Computed values

[DFT (PBEsol)] Si2CGe in I-42d: theoretical smallest valence-to-conduction band gap at the same k-point = 0.402 eV
[r2SCAN meta-GGA] Ga2SbAs in R3m, 2/2 SL: DOS near EF (about ±0.4 eV) = 0.030 states/eV per atom
[DFT (PBEsol)] MgPb3Sn2Se6 in P3m1, [11-20], [1-100] shear strain component = +3.6% (remark: without LO-TO splitting): highest optical phonon frequency at Γ = 237 cm^-1
[r2SCAN meta-GGA] L12-ordered Au3Cu, -1.5% uniaxial deformation along [111]: lowest zone-centre optic mode frequency (negative when imaginary) = 77.63 cm^-1
[DFT (PBEsol)] MgZnSeTe in Cc (remark: without LO-TO splitting): highest optical phonon frequency at Γ = 285 cm^-1
[HISS] Cu2ZnSiSe2Te2 in Fmm2: theoretical energy band gap = 1.37 eV
[r2SCAN meta-GGA] orthorhombic LaGaO3 in Pnma: V/N = 11.8 Å^3/atom [measured: volume 11.78 Å³/atom (diffraction)]
[SCAN] zinc-blende HgSe in F-43m: V/N = 29.1 Å^3/atom [measured: volume 28.07 Å³/atom (diffraction)]
[DFT (PBEsol)] orthorhombic CsPbBr3 in Pnma, +2.4% axial strain along [100] at fixed cross-section (remark: without LO-TO splitting): highest optical phonon frequency at Γ = 144 cm^-1
[HSE03] ZrS in P4/nmm, +2% biaxial strain in the (001) plane (remark: doubtful): ⟨vF⟩ = 5.667 10⁵ m/s, strain energy = 7.325 meV per atom
[DFT (PBEsol)] MgHgTe2 in Pmn2_1 (remark: without LO-TO splitting): highest optical phonon frequency at Γ = 261 cm^-1
[HSE06 hybrid DFT] LaPtSn in P-6m2, -2.4% biaxial strain in the (11-20) plane: lowest zone-centre optic mode frequency (negative when imaginary) = 85.96 cm^-1
[DFT (PBEsol)] Ti4CSb2P in P-3m1: intrinsic resistivity at 300 K = 53.0 μΩ·cm
[DFT (PBEsol)] Mg2CdHgSe4 in Pm, +0.5% isotropic strain within the (100) plane (remark: doubtful): ε∞ (isotropic average) = 6.518, direction-averaged n(0) = 2.553
[r2SCAN meta-GGA] Sn2PbSi in C2, on the lattice of Sn2GeSi (remark: without LO-TO splitting): highest optical phonon frequency at Γ = 500 cm^-1
[DFT (PBEsol)] LiBiOSe in P4/nmm, -2.25% biaxial strain in the (001) plane, other dimensions held: theoretical energy band gap = 1.36 eV
[PBEsol+D3(BJ)] Te in P3_121, +0.5% uniaxial deformation along [0001] (remark: doubtful: it relaxed to a cell whose proportions differ from the given one's by over 8%; without LO-TO splitting): highest optical phonon frequency at Γ = 126 cm^-1 [measured: unstrained Te (crystalline tellurium, P3121): highest zone-centre phonon 142 cm⁻¹ (Raman scattering)]
[SCAN] KLi2P in R3m (remark: doubtful): orientationally averaged effective hole mass (harmonic average) = 0.624 m₀
[DD-r2SCANH] Sn3SiS4Te4 in P1: theoretical energy band gap = 2.11 eV
[DFT-LDA] Mg2SrWO6 in C2/m (remark: without LO-TO splitting): highest optical phonon frequency at Γ = 867 cm^-1
[r2SCAN+D3(BJ)] Ca2CdSO6 in R-3: average electron effective mass = 0.48 m₀
[DFT (PBEsol)] YCo2B2 in I4/mmm: V/N = 11.4 Å^3/atom [measured: volume 11.84 Å³/atom (diffraction)]
[HSE06 hybrid DFT] Li3Tl in Fm-3m, (111)-plane biaxial strain: +1%, cell clamped out of plane (remark: without LO-TO splitting): highest optical phonon frequency at Γ = 342 cm^-1
[PBEsol+SOC] La2Mn2O3Se2 in I4/mmm: magnetic moment per atom = 0.00 μB/atom